melilite-type Ca2CoSi2O7 | r²SCAN+U | formation energy -3.0 eV per atom
orthorhombic RuTe2 | r²SCAN | formation energy -0.4 eV per atom; vs experiment: RuTe2 (pyrite type, Pa-3): formation enthalpy -179 kJ/mol (298 K)
Cu2CdSiSeS3 [Cm] | r²SCANh | formation energy -0.6 eV per atom
ZnGaAlS4 [I-4] | r²SCAN | formation energy -1.0 eV per atom
phenakite-type Li2MoO4 | r²SCAN | formation energy -2.3 eV per atom; vs experiment: formation enthalpy -1520 kJ/mol (298.15 K, National Bureau of Standards evaluation of thermochemical measurements)
AgZn2AlS4 [I-42m] | r²SCAN+rVV10 | formation energy -0.9 eV per atom
Ba2Pb3O8 [C2/m] | r²SCAN | formation energy -1.7 eV per atom
FeCo4Al [P3m1] | r²SCAN | formation energy -0.2 eV per atom
AgHg2BS4 [Pmn21] | r²SCAN | formation energy -0.3 eV per atom
Ca6In2O [Fm-3m] | r²SCAN | formation energy -1.0 eV per atom
Sr5Si7 [Cmcm], no spin | r²SCAN+rVV10 | formation energy -0.5 eV per atom
BaNi2F6 [P-31m] | r²SCAN+U | formation energy -2.9 eV per atom
Zn3BeS4 [I-42m] | r²SCAN | formation energy -1.0 eV per atom
sulvanite-type Cu3TaTe4 | HSE | formation energy -0.4 eV per atom
GdMnSi [P4/nmm] | r²SCAN | formation energy -0.7 eV per atom
O'3-NaNiO2 | HSE | formation energy -1.3 eV per atom
KBaZn4As4 [P4/mmm] | r²SCAN+rVV10 | formation energy -0.6 eV per atom
Sc5GeSe5 [C2/m] | r²SCAN | formation energy -1.8 eV per atom
KDySe4 [P4/nbm] | r²SCAN+rVV10 | formation energy -1.4 eV per atom
Cu3Ga [Fm-3m] | r²SCAN | formation energy -0.1 eV per atom
Ca2PF [Pnma] | HSE | formation energy -2.3 eV per atom
Bi3InTe6 [R3m] | r²SCAN+rVV10 | formation energy -0.3 eV per atom
PrCd3P3 [P63/mmc] | HSE | formation energy -0.6 eV per atom
Pt2Cu [P-3m1] | r²SCAN | formation energy -0.1 eV per atom